Calculated properties

Li2CdSrH6 (P4/mmm, tetragonal) | PBEsol (remark: doubtful: the cell is unstable against strain in DFT) | elastic stiffness c11 89.49 GPa | elastic stiffness c12 27.27 GPa | elastic stiffness c13 26.58 GPa | elastic stiffness c33 109.8 GPa | elastic stiffness c44 -30.08 GPa
OsSbS (P2_1/c, monoclinic), +4.5% uniaxial strain along [100], other dimensions held | LDA | me* 0.66 m_0
CuPAsI (Pmm2, orthorhombic) | PBEsol | ΔEf 0.32 eV per atom
ordered Sn0.5Si0.5C (P3m1, trigonal), P3m1 order with 12% unlike pairs | PBEsol | calculated VBM–CBM gap 0.91 eV
chalcopyrite magnesium silicon nitride, -0.5% uniaxial strain along [001] | HSE06@PBE | calculated VBM–CBM gap 4.80 eV [measured: unstrained MgSiN2 (wurtzite-type superstructure, orthorhombic, Pna21): band gap 5.6 eV (powder, X-ray absorption and emission spectroscopy)]
GeHf2C2Sn (P3m1) | PW91 (remark: doubtful: it includes the strain energy of another functional's geometry) | ΔEf 0.14 eV per atom
ZrSiC2 (P6_3mc, hexagonal) | PBEsol | me* 0.66 m_0
ordered Ga0.5Al0.5P (P3m1, trigonal), -1% uniaxial strain along [11-20] | PBEsol | mean atomic volume 20.2 Å³ per atom
ordered SnSe0.5Te0.5, freestanding sheet | HSE03 | IP 4.13 eV
ordered Hf0.25Zr0.25Ti0.5O2 (P422, tetragonal), -4.5% uniaxial strain along [110], other dimensions held | r2SCAN (remark: doubtful) | me* 3.40 m_0
CuGaO2 (P4mm) | LDA | mean atomic volume 11.6 Å³ per atom [measured: CuGaO2 (R-3m): volume 11.32 Å³/atom (diffraction)]
CuGaSSe (Cc, monoclinic), +2.4% biaxial strain in the (100) plane, other dimensions held | B3LYP | calculated minimum direct band gap 1.534 eV [measured: unstrained CuGaSSe (I-42d): optical gap 1.92 eV (temperature not clearly stated, probably 77 K, absorption)]